Simulation summary

1. indium arsenide InAs (Immm): PBE+rVV10L volume 23.4 Å³ per atom [expt.: InAs (F-43m): volume 27.79 Å³/atom (diffraction)]